Calculated properties

Task: estimate the optB86b-vdW result for GaSc₆N₇ (R3̄m) (remark: doubtful: it includes the strain energy of another functional's geometry).
Answer: formation enthalpy -1.87 eV/atom

Task: estimate the SCAN result for FeSb (P6₃/mmc) (magnetic moments reversed on every other (101̄0) plane).
Answer: magnetic moment 0.00 μ_B/atom

Task: estimate the MACE-MPA-0 (machine-learned potential) result for zinc-blende InP (F-43m) (+0.5% biaxial strain in the (001) plane).
Answer: elastic strain energy 0.333 meV/atom and mean in-plane stress σ∥ (positive = tensile) 0.398 GPa

Task: estimate the r²SCAN result for 2H-AlN (+2.4% equibiaxial strain in (0001)).
Answer: static relative permittivity 8.6
Experimentally, unstrained AlN (hexagonal, P63mc) has a static permittivity of 8.9 (at 1 MHz).

Task: estimate the GGA-PBE result for a sheet of LaI2 (+3.2% biaxial strain in its plane).
Answer: electronic density of states near the Fermi level (within about 0.2 eV) 0.453 states/eV per atom

Q: What does PBE0@PBE give for MgZnO2 (R-3m) (+3% uniaxial strain along [0001])?
A: The calculated minimum direct energy gap is 4.988 eV.
Measurements on MgZnO2 (alloy, P63mc) find a band gap of 4.5 eV (film).

Q: What does GGA-PBEsol give for ordered Mg₀.₅Cd₀.₅CoO₂ (R3m)?
A: The electronic density of states near the Fermi level (within about 0.2 eV) is 0.562 states/eV per atom, the spin polarization around the Fermi energy is -77.33 % and the maximum site-projected spin moment is 2.463 μ_B.

Q: What does SevenNet-l3i5+D3(BJ) (machine-learned potential) give for Cu3AsSe3 (R3c)?
A: The formation enthalpy is -0.03 eV/atom.
When Cu3AsSe3 (phase not stated) is measured, the formation enthalpy is -151.5 kJ/mol (298 K, EMF).

Q: What does GGA-PBE give for fluorite-type PtSn2 (Fm-3m)?
A: The bulk modulus K is 91 GPa.

Q: What does rev-vdW-DF2 give for AuCoGeSi (Pmn2₁) (-1.2% equibiaxial strain in (010))?
A: The electronic density of states near the Fermi level (within about 0.2 eV) is 0.366 states/eV per atom.

Task: estimate the GGA-PBEsol result for ordered Sn₀.₅Ge₀.₅ (R3̄m) (+3% equibiaxial strain in (0001)) (remark: doubtful: the k-mesh, or the interpolation on it, may be too coarse).
Answer: electronic density of states near the Fermi level (within about 0.2 eV) 0.072 states/eV per atom

Q: What does PET-OMAD-S (machine-learned potential) give for InB2N3 (Cmc21) (+1.5% biaxial strain in the (100) plane, other dimensions held)?
A: The lowest optical-branch frequency at the BZ center (negative for an imaginary mode) is -76.47 cm⁻¹.